Ga<sub>6</sub>Y [#125] / r²SCAN / volume 18.9 Å³ per atom; vs observed: volume = 19.07 Å³/atom (diffraction)
V<sub>4</sub>Ca<sub>6</sub>BaO<sub>17</sub> [#166] / r²SCAN / volume 14.2 Å³ per atom
PuTe<sub>2</sub> (plutonium ditelluride) [#129] / r²SCAN+rVV10 / volume 29.7 Å³ per atom
HfSc<sub>2</sub>N<sub>2</sub> [#166] / r²SCAN / volume 14.2 Å³ per atom
SrBaSi<sub>4</sub>O<sub>4</sub>N<sub>4</sub> [#1] / r²SCAN / volume 13.4 Å³ per atom
Zr<sub>3</sub>Y<sub>4</sub>O<sub>12</sub> [#2] / r²SCAN / volume 13.3 Å³ per atom
UCuBa<sub>2</sub>O<sub>6</sub> [#87] / r²SCAN / volume 14.9 Å³ per atom
CuRb<sub>2</sub>Br<sub>3</sub> [#62] / r²SCAN+rVV10 / volume 31.7 Å³ per atom
MnBr2·2H2O [C2/m] / r²SCAN+U+rVV10 / volume 14.4 Å³ per atom
Sr2Zr3O8 [C2/m] / r²SCAN / volume 15.4 Å³ per atom
YBiB<sub>2</sub>O<sub>6</sub> [#148] / r²SCAN / volume 12.4 Å³ per atom
Bi<sub>2</sub>YO<sub>4</sub>Cl [#123] / r²SCAN / volume 16.7 Å³ per atom; vs observed: volume = 16.46 Å³/atom (diffraction)
TiBi<sub>3</sub>SbO<sub>9</sub> [#4] / r²SCAN / volume 13.3 Å³ per atom
Sn<sub>2</sub>Te<sub>5</sub> [#12] / r²SCAN+rVV10 / volume 35.0 Å³ per atom
Na<sub>3</sub>ScB<sub>2</sub>O<sub>6</sub> [#14] / r²SCAN / volume 11.0 Å³ per atom; vs observed: volume = 11.13 Å³/atom (153 K, diffraction)
WS2 [P-6m2] / r²SCAN+rVV10 / volume 18.7 Å³ per atom; vs observed: WS2 (R3m): volume = 17.74 Å³/atom (diffraction)
MgPtTeO6 [P-31c] / r²SCAN / volume 11.3 Å³ per atom
L12 Ru<sub>3</sub>Nb / r²SCAN / volume 14.5 Å³ per atom
Y3ONSe2 [C2/m] / r²SCAN / volume 20.8 Å³ per atom
MgNa<sub>2</sub>GeO<sub>4</sub> [#7] / r²SCAN / volume 13.3 Å³ per atom
CoBr<sub>2</sub>·2H<sub>2</sub>O [#12] / r²SCAN+U+rVV10 / volume 13.5 Å³ per atom
trirutile-type Al<sub>2</sub>TeO<sub>6</sub> / r²SCAN / volume 9.6 Å³ per atom
BaHBr (barium hydride bromide) [#129] / r²SCAN+rVV10 / volume 24.9 Å³ per atom; vs observed: volume = 25.30 Å³/atom (diffraction)
SrCaCo(PO4)2 [P-1] / r²SCAN+U / volume 12.6 Å³ per atom
Zr<sub>3</sub>GaN<sub>2</sub> [#194] / r²SCAN / volume 14.7 Å³ per atom
pyrochlore thulium titanate / r²SCAN / volume 11.3 Å³ per atom
Al<sub>5</sub>Pd<sub>4</sub>Ti [#123] / r²SCAN / volume 14.6 Å³ per atom
TaInNi<sub>2</sub>O<sub>6</sub> [#146] / r²SCAN+U / volume 11.1 Å³ per atom
211 MAX phase AlTa<sub>2</sub>C / r²SCAN / volume 14.3 Å³ per atom
FrLaF4 [Pnma] / r²SCAN / volume 18.7 Å³ per atom
MnMgSi<sub>2</sub>O<sub>6</sub> [#15] / r²SCAN+U / volume 11.4 Å³ per atom
SnHgRb<sub>2</sub>Te<sub>4</sub> [#121] / r²SCAN+rVV10 / volume 35.8 Å³ per atom; vs observed: volume = 35.31 Å³/atom (100 K, diffraction)